First-principles data

DFT (LDA) gives tetragonal AuF4Na (space group P4/mmm, tetragonal) a volume of 18.0 Å³/atom. As measured, AuF4Na (I4/mcm) has a volume of 13.90 Å³/atom (diffraction).

DFT (LDA) gives orthorhombic SeSnTeZn (space group Amm2, orthorhombic) a volume of 25.2 Å³/atom.

r2SCAN+D3(BJ) predicts that orthorhombic C2N2O2Se (space group Pnma, orthorhombic) (at 1 GPa) has a volume of 14.4 Å³/atom.

DFT-HSE06 gives monoclinic Fe3HfSb2Ti (space group Cm, monoclinic) (R3m order) a volume of 15.1 Å³/atom.

HISS predicts that Sc3Rh2Pt (space group P4/mmm) (-2% biaxial strain in the (001) plane) (remark: doubtful: the k-mesh, or the interpolation on it, may be too coarse) has a volume of 16.4 Å³/atom.

DFT-r2SCAN predicts that trigonal Hf9NbO3Ta2 (space group P-3m1, trigonal) (-1.5% uniaxial strain along [0001]) has a volume of 17.2 Å³/atom.

PET-OMAD-S+D3(BJ) (machine-learned potential) gives Sr2SnO4 (space group P42/ncm) (+1% uniaxial strain along [001]) a volume of 14.5 Å³/atom.

DFT-r2SCAN gives NaBaTiBiO6 (space group F-43m) a volume of 13.3 Å³/atom.

rev-vdW-DF2 gives rhombohedral S2Zr (space group R-3m, rhombohedral) a volume of 23.0 Å³/atom.

DFT-r2SCAN predicts that rhombohedral Bi2LiNbO6 (space group R3, rhombohedral) has a volume of 13.3 Å³/atom.

DFT-r2SCAN gives Cd4HgSTe4 (space group Cm) a volume of 33.1 Å³/atom.

GFN1-xTB (tight binding) gives trigonal Al6As7BiIn2 (space group P3m1, trigonal) a volume of 24.4 Å³/atom.